Simulation summary

compound  symmetry  case  method  remark  highest-frequency Γ mode without LO–TO splitting [cm⁻¹]  measured
NbAuAl  P-6m2, No. 187  constrained to the HfAuAl lattice  GGA-PBEsol  without LO-TO splitting  320  -
AlP (aluminium phosphide)  P42/mnm, No. 136  -  LDA  without LO-TO splitting  466  -
CaCd3O4  Pmmm  -  MACE-MPA-0 (machine-learned potential)  without LO-TO splitting  410  -
Ti2TaMo3  Cmmm  +2% uniaxial strain along [100]  EAM (force field)  without LO-TO splitting  270  -
lonsdaleite elemental silicon  -  +1% uniaxial deformation along [0001]  GFN1-xTB (tight binding)  without LO-TO splitting  436  unstrained Si (4-layer polytype, P63/mmc): highest zone-centre phonon 516 cm⁻¹ (powder, Raman at room temperature)
1T-HfSe2  P-3m1  -  rVV10  without LO-TO splitting  206  -
D022 NbNi3  -  -  PET-OMat-S (machine-learned potential)  without LO-TO splitting  239  -
K2Li2SnTe4  Fmm2, No. 42  +2.4% equibiaxial strain in (001)  GGA-PBEsol  without LO-TO splitting  356  -
Sc4TiVNi6  C2/m, No. 12  -  r²SCAN  without LO-TO splitting  282  -
TaW4  R-3m  +2% biaxial strain in the (11-20) plane, other dimensions held  HSE  without LO-TO splitting  196  -
TaMo4  R-3m  -  r²SCAN  without LO-TO splitting  247  -
ZrN (zirconium mononitride)  P-62m, No. 189  -  r²SCAN  without LO-TO splitting  685  -
C11b FeAl2  -  -  r²SCAN  without LO-TO splitting  486  -
In4N2PAs  R3m, No. 160  -  MACE-MPA-0 (machine-learned potential)  without LO-TO splitting  496  -
Fe3Ga  Immm  -  r²SCAN  without LO-TO splitting  291  -
AsSBr  P63mc, No. 186  -  rev-vdW-DF2  without LO-TO splitting  320  -
Sr2PdPtBi2  Pc, No. 7  -  GGA-PBEsol  without LO-TO splitting  178  -
SrTe (strontium monotelluride)  P63/mmc, No. 194  -  LDA  without LO-TO splitting  169  -
CdMg3S2Te2  Pm, No. 6  -0.75% equibiaxial strain in (001)  GGA-PBEsol  without LO-TO splitting  347  -
SrCr2C2  I4/mmm, No. 139  +1% (001) biaxial strain, out-of-plane dimension fixed  r²SCAN  without LO-TO splitting  563  -
Y2CuNi  P4/mmm, No. 123  -  GGA-PBEsol  without LO-TO splitting  183  -
KTaAs2  I-42d, No. 122  -0.8% equibiaxial strain in (001)  GGA-PBEsol  without LO-TO splitting  297  -
ZnPd5As  P4/mmm, No. 123  constrained to the MgPd5As lattice  MACE-MPA-0 (machine-learned potential)  without LO-TO splitting  204  -
NaBHfO4  I-4, No. 82  -  HSE  doubtful; without LO-TO splitting  961  -
Ba2Cd2Au4ZnCu  C222, No. 21  -  PET-MAD-S 1.6 (machine-learned potential)  without LO-TO splitting  144  -
SnGe2SiO8  P2/m, No. 10  -  GGA-PBEsol  without LO-TO splitting  844  -
MgSiO3 (magnesium metasilicate)  R3c, No. 161  at a pressure of 1.5 GPa  GGA-PBEsol  without LO-TO splitting  840  MgSiO3 (R-3) at ambient pressure: highest zone-centre phonon 802 cm⁻¹ (powder, 293 K, Raman spectroscopy)
MgTiCuZn  F-43m, No. 216  at a pressure of 15 GPa  HSE  without LO-TO splitting  340  -
Cd3HgSTe3  P3m1, No. 156  -  GGA-PBEsol  without LO-TO splitting  264  -
ordered ZnS0.25Se0.75  P3m1, No. 156  -1.5% equibiaxial strain in (0001)  GGA-PBEsol  without LO-TO splitting  319  -
Ag2H6N2IBr  Pm, No. 6  -  r2SCAN+D4  without LO-TO splitting  3510  -
MgIn2SnN4  I-42m, No. 121  constrained to the MgGa2SnN4 lattice  PET-OMat-S (machine-learned potential)  without LO-TO splitting  715  -